Computed values

When Zr<sub>4</sub>SiC<sub>2</sub> (space group Cmcm) is calculated with r2SCAN, the net magnetization is 0.00 μ_B/atom.
We ran r2SCAN on SrBiFeTiO<sub>6</sub> (space group R3) and found that its shear modulus of elasticity is 59 GPa and its Young's modulus E is 151 GPa.
When Ca<sub>2</sub>Pt<sub>3</sub>O<sub>8</sub> (space group R-3m) is calculated with r2SCAN, the shear modulus of elasticity is 47 GPa and the Young's modulus E is 126 GPa.
We ran r2SCAN on MoCr4 (space group I4/m) and found that its calculated density is 7.49 g cm⁻³, its energy above the convex hull of competing phases is 97 meV/atom, its cohesion energy is 3.82 eV per atom and its total DOS at the Fermi energy is 0.22 per eV per atom.
When Mg<sub>2</sub>ZnTe<sub>3</sub> (space group Cmc2<sub>1</sub>) is calculated with r2SCAN, the net magnetization is 0.00 μ_B/atom.
When Ba<sub>3</sub>GaO (space group Pm-3m) is calculated with r2SCAN+rVV10, the shear modulus of elasticity is 18 GPa and the Young's modulus E is 46 GPa.
We ran r2SCAN on Sc5SiS4 (space group I4/m) and found that its ρ(300 K) for 8 nm × 8 nm wire (r2SCAN, SOC-corrected where applicable) is 29.9 uOhm cm, its r2SCAN Drude scattering time τ of electrons at 300 K, including any SOC correction is 9.6 fs, its electrical resistivity due to phonon scattering at 77 K in the Ziman approximation, using r2SCAN with any correction for spin-orbit interaction is 2.40 uOhm cm, its unscreened plasma frequency (r2SCAN, spin-orbit corrected where applicable) is 4.79 eV, its temperature coefficient of the phonon-limited resistivity at 300 K is 0.386 % per K and its resistivity along the most resistive direction divided by that along the least resistive (r²SCAN, any spin-orbit correction included) is 1.21.
When pyrochlore La2Hf2O7 (space group Fd-3m) is calculated with HSE06, the computed band gap E<sub>g</sub> is 5.98 eV. In the lab, La2Hf2O7 (pyrochlore, Fd-3m) shows an optical gap of 5.55 eV (film, indirect, annealed at 950 C, transmittance Tauc plot).
We ran G0W0 from r2SCAN on Co<sub>2</sub>GaGe<sub>2</sub> (space group P-3m1) and found that its G0W0 electron lifetime at 2 eV is 8.6 fs, its hot-electron inelastic mean free path at 2 eV calculated with G0W0 is 5.4 nm, its hot-electron inelastic mean free path at 5 eV calculated with G0W0 is 2.6 nm, its inelastic lifetime τ of 2 eV holes in the G0W0 approximation is 3.1 fs and its G0W0 hole inelastic mean free path at 2 eV is 0.5 nm.
When sodium pentafluorotellurate(IV) (space group Pnma) is calculated with r2SCAN+rVV10, the V/N is 14.7 Å³ per atom. Measurements on it find a volume of 15.44 Å³/atom (diffraction).
We ran AMSET without the carriers' screening of phonons (r2SCAN's bands fitted to HSE06's, with spin-orbit coupling) on lithium nitrate (space group R-3c) and found that its hole mobility at 600 K (AMSET) is 0.0 cm2/V·s, its p-type PF_max (AMSET, 600 K) is 2.9 μW/(cm K²), its Seebeck coefficient calculated with AMSET at 600 K and a hole concentration of 10¹⁹ cm⁻³ is 658 uV/K, its figure of merit zT at 600 K and optimal hole doping, using an assumed value of κ<sub>l</sub> is 0.17, its hole mobility μ<sub>h</sub> at 600 K along the second-highest-mobility axis (AMSET) is 1 cm2/V·s and its inverse hole lifetime due to polar phonons in the impurity-free crystal at 600 K is 1056.9 per ps.
We ran r2SCAN on Hf<sub>2</sub>(CN<sub>2</sub>)N<sub>2</sub> (space group P-3m1) and found that its calculated density is 8.22 g cm⁻³, its energy above the convex hull of competing phases is -38 meV/atom and its cohesion energy is 6.96 eV per atom.
We ran r2SCAN on Y2GeS (space group I41/amd) and found that its degree of cancellation of the positive thermal expansivity contribution by negative-γ phonon modes at T = 300 K (r2SCAN meta-GGA) is 0.00 %, its fully quasi-harmonic mean linear thermal expansivity at T = 300 K computed with r2SCAN is 11.4 ×10⁻⁶ K⁻¹ and its r2SCAN-calculated strength of the thermoelastic relaxation at 300 K is 14.83 parts per thousand.
When oP10-chromium tetraboride is calculated with phonons alone in r2SCAN, at 300 K, the electron mean free path λ at 300 K (r2SCAN) is 32.6 nm.
When M-dysprosium niobate is calculated with r2SCAN0, the ΔE<sub>f</sub> is -3.53 eV per atom.
We ran r2SCAN on DyMn<sub>2</sub>Si<sub>2</sub> (space group I4/mmm) and found that its photon-energy span of the hyperbolic band is 0.00 eV, its chroma √(a*² + b*²) is 3, its CIE L* is 74, its CIELAB red–green component is 3, its b* value is 0.0 and its smallest principal value of ħω_p is 3.18 eV.